{"compound": "La3AlGe", "space_group": "No. 221", "method": "PET-OMat-S (machine-learned potential)", "shear modulus (Hill average) [GPa]": 24.19, "Young's modulus (Hill average) [GPa]": 58.88, "elastic constant C11 [GPa]": 101.5, "elastic constant C12 [GPa]": 1.29, "elastic constant C44 [GPa]": 14.14, "Poisson's ratio (Hill average)": 0.217}
{"compound": "rutile TiO2", "space_group": "No. 136", "system": "-2.4% uniaxial strain along [001], other dimensions held", "method": "DFT (PBE)", "mean distance to the nearest neighbour [Å]": 1.939, "shortest distance from Ti to its first shell of neighbours [Å]": 1.939, "longest distance from Ti to its first shell of neighbours [Å]": 1.997}
{"compound": "Sr2CuO2I2", "system": "sheet", "method": "RPBE+U", "work function [eV]": 6.1}
{"compound": "ordered W0.5Mo0.5Se0.5Te1.5", "space_group": "No. 156", "method": "PBE+D3(BJ)", "density [g/cm³]": 8.914, "mean distance to the nearest neighbour [Å]": 2.660, "lattice constant a [Å]": 3.439, "lattice constant c [Å]": 13.48, "mean distance from the Mo site to its 6 nearest neighbours [Å]": 2.707}
{"compound": "FePdPt2", "space_group": "P4/mmm", "system": "on the lattice of FePdNi2", "method": "DFT-LDA", "remark": "doubtful", "mean Fermi velocity [10⁵ m/s]": 3.043}
{"compound": "ordered Ge0.5Si0.5O2", "space_group": "No. 65", "system": "+3% uniaxial strain along [100]", "method": "r2SCAN meta-GGA", "volume [Å³/atom]": 9}
{"compound": "Pb2HfNbO6", "space_group": "No. 225", "method": "r2SCAN meta-GGA", "density of states within about 0.2 eV of the Fermi level [states/eV per atom]": 0.430}
{"compound": "W4S5Se3", "space_group": "Pm", "system": "+3% biaxial strain in the (001) plane, other dimensions held", "method": "PBE+D3(BJ)", "mean electron mass [m_e]": 0.44}
{"compound": "Mg2TiGeO6", "space_group": "No. 146", "method": "DFT (PBE)", "remark": "without LO-TO splitting", "top optical phonon [cm-1]": 679}
{"compound": "PtPdSe2S2", "space_group": "No. 2", "method": "PBE0@PBE", "calculated band gap [eV]": 1.7}
{"compound": "HfTa3C4", "space_group": "No. 221", "method": "PET-OMAD-S (machine-learned potential)", "lowest optical phonon at the zone centre (negative if imaginary) [cm⁻¹]": 119.3}
{"compound": "Au2ScGaO4", "space_group": "No. 164", "method": "DFT (PBE)", "bulk modulus [GPa]": 141}
{"compound": "MnFePt6", "space_group": "No. 123", "method": "DFT (PBE)", "density of states within about 0.2 eV of the Fermi level [states/eV per atom]": 0.841, "spin polarisation near the Fermi level [%]": 0.42, "largest spin moment on one atom [μB]": 3.823}
{"compound": "TiVGe4", "space_group": "No. 22", "system": "+0.8% uniaxial strain along [100]", "method": "PET-MAD-S 1.6 (machine-learned potential)", "volume [Å³/atom]": 15}
{"compound": "BaFe2P2O8", "space_group": "No. 2", "method": "r2SCAN meta-GGA", "calculated gap between filled and empty bands at the mesh's k-points, which can be wider than the band gap (0 if under 0.1 eV) [eV]": 1.15}
{"compound": "V2PAsS6", "space_group": "No. 8", "method": "DFT (PBE)", "remark": "doubtful: it includes the strain energy of another functional's geometry", "energy of formation [eV/atom]": -0.5}
{"compound": "TlBiSe2", "space_group": "R-3m", "method": "DFT (PBEsol)", "remark": "without LO-TO splitting", "top optical phonon [cm-1]": 144}
{"compound": "wurtzite MgS", "space_group": "P63mc", "method": "DFT (PBE)", "volume [Å³/atom]": 23, "measured": "MgS (Fm-3m): volume = 17.61 Å³/atom (diffraction)"}
{"compound": "LiSbTe2", "space_group": "No. 166", "method": "PET-OMAD-S (machine-learned potential)", "remark": "without LO-TO splitting", "top optical phonon [cm-1]": 240}
{"compound": "half-Heusler MgAuSn", "method": "PET-OMAD-S (machine-learned potential)", "shear modulus (Hill average) [GPa]": 30.83, "Young's modulus (Hill average) [GPa]": 80.93, "elastic constant C11 [GPa]": 104.8, "elastic constant C12 [GPa]": 55.64, "elastic constant C44 [GPa]": 35.89, "Poisson's ratio (Hill average)": 0.313}
{"compound": "ordered Zr0.5Ti0.5O2", "space_group": "No. 65", "method": "DFT-LDA", "volume [Å³/atom]": 11}
{"compound": "ordered Ta0.5Nb0.5VSi2", "space_group": "No. 47", "system": "at 8 GPa", "method": "WC", "density of states within about 0.2 eV of the Fermi level [states/eV per atom]": 0.616}
{"compound": "NiPO3", "system": "ultrathin sheet", "method": "WC", "remark": "not the ground state", "electron affinity [eV]": 6.4}
{"compound": "Bi2S3", "space_group": "No. 166", "method": "MS2", "calculated smallest direct gap [eV]": 0.672, "measured": "Bi2S3 (Pnma): smallest direct gap = 1.7 eV (electrodeposited film)"}